Calculated properties

| compound | space group | case | method | remark | mean atomic volume [Å^3/atom] | measured |
|---|---|---|---|---|---|---|
| LaCaAuAg | F4̄3m | - | MS0 | - | 25.4 | - |
| Ti₂Te₃ | R3̄m | - | r²SCAN+rVV10 | - | 26.3 | - |
| SrCu₂O₂ | I4₁/amd | uniaxial strain ∥ [001]: -2% | optB86b-vdW | - | 14.6 | - |
| BaCaF₂ | R3̄m | - | PBEsol | - | 25.5 | - |
| Hf₄RuCo | I422 | - | r²SCAN | doubtful | 18.8 | - |
| pyrophyllite dehydroxylate (Al₂Si₄O₁₁) | - | +2.25% isotropic strain within the (001) plane | r²SCAN+D3(BJ) | - | 13.3 | unstrained Al2Si4O11 (P-1): volume 13.06 Å³/atom (diffraction) |
| CdMg2STe2 | C222 | - | PET-OMAD-S (machine-learned potential) | - | 26.4 | - |
| YLuTi₂N₂O₄ | C2 | - | PBEsol | - | 11.2 | - |
| LiCdPSe₄ | I4̄ | - | PET-OMat-S (machine-learned potential) | - | 28.3 | - |
| Hf₃VCN₂ | I4mm | - | MACE-MPA-0 (machine-learned potential) | - | 12.6 | - |
| AgCu₂I₄ | P4̄2m | +2.4% isotropic strain within the (001) plane | GFN1-xTB (tight binding) | - | 33.7 | - |
| HfTiCSb | P6̄m2 | - | r²SCAN-L | - | 16.2 | - |
| SrAg4Sb2 | R-3m | +3% uniaxial strain along [11-20] | r²SCAN | - | 23.8 | unstrained SrAg4Sb2 (R-3m): volume 23.19 Å³/atom (295 K, diffraction) |
| Co5IrNi3 | P31m | - | r²SCAN | - | 11.2 | - |
| TiMo₃S₄Te₄ | P3m1 | uniaxial strain ∥ [112̄0]: +0.5% | r²SCAN+D3(BJ) | - | 21.8 | - |
| Ga₃Al₂N₃P₂ | R3m | - | HSE06 | - | 14.4 | - |